Calculated properties

When CoPZr (space group Pnma) is calculated with r2SCAN, the bulk elastic modulus is 206 GPa.
We ran r2SCAN+rVV10 on ordered MoSe0.5S1.5 (space group P-6m2) and found that its volume per atom is 18.7 Å³/atom.
When olivine GeMg2O4 is calculated with a hybrid's calculation of manganese's light (HSE06 ΔSCF on r2SCAN+U's structure, scaled to measurement), the luminescence energy of divalent manganese is 1.917 eV.
We ran r2SCAN, of the electrons alone, at long wavelengths on O19Ta7Y (space group P-6c2) and found that its RI is 2.249 and its refractive index anisotropy (Δn) is 0.061.
We ran r2SCAN, averaged at 300 K, over all directions on Zn2BeO3 (space group Imm2) and found that its mean hole effective mass mh* is 1.31 mₑ.
When Ca2MoO6Ta (space group P2_1/m) is calculated with r2SCAN+U, the bulk elastic modulus is 172 GPa.
We ran band alignment in G0W0 (on r2SCAN's bands) on ordered Sb2Te1.5S1.5(100) (space group Cm) (remark: from the mean of two unlike faces) and found that its ionization energy (G0W0) is 5.14 eV and its E_vac − E_CBM (G0W0, most stable face) is 4.85 eV.
When beta′-MoO3 (space group P2_1/c) is calculated with r2SCAN+U, the free energy of adsorption ΔG_ads of OH is 2.55 eV, the OER overpotential is 1.32 V, the Gibbs free energy change for converting adsorbed OH to adsorbed O is 2.25 eV and the unsigned offset of the step free energy ΔG(OH → O) from 1.6 eV is 0.65 eV.
We ran r2SCAN on SeTi7 (space group Fm-3m) and found that its equilibrium crystal shape (ECS) elongation is 1, its equilibrium morphology flatness is 1, its area fraction of the dominant facet family in the Wulff shape is 32 %, its surface energy weighted by Wulff facet area fractions is 1.66 J/m2, its formation energy of a 5 nm nanoparticle is 0.076 eV per atom and its sphericity Ψ of the equilibrium particle shape is 0.97.
We ran PET-MAD on Ga12RuTb4(111) (space group Im-3m) and found that its MLIP molecular adsorption energy of N2 (MLIP-relaxed structures) is -1.36 eV.
When the (221) surface of ScTi3N (space group Pm-3m) is calculated with r2SCAN, the surface energy per unit area is 1.82 J/m2.
When CdInSbTe (space group R3m) is calculated with r2SCAN, the shear modulus μ is 18 GPa and the elastic modulus (E) is 48 GPa.
We ran r2SCAN+rVV10 on an interstitial C atom (C_{i}) in HgSb2 (space group P-3m1) (remark: sensitive to the k-mesh) and found that its binding energy Eb of one inserted C atom is -3.18 eV.
When V3Ru4Si (space group R-3m) is calculated with r2SCAN, the volume per atom is 13.1 Å³/atom.
When GeMnZr(101) (space group Pnma) is calculated with r2SCAN, the Ead (intact H2, r2SCAN) is -0.37 eV.
When ordered Ba0.2Sr0.8O (space group C2/m) is calculated with r2SCAN, the ΔEf is -2.92 eV per atom.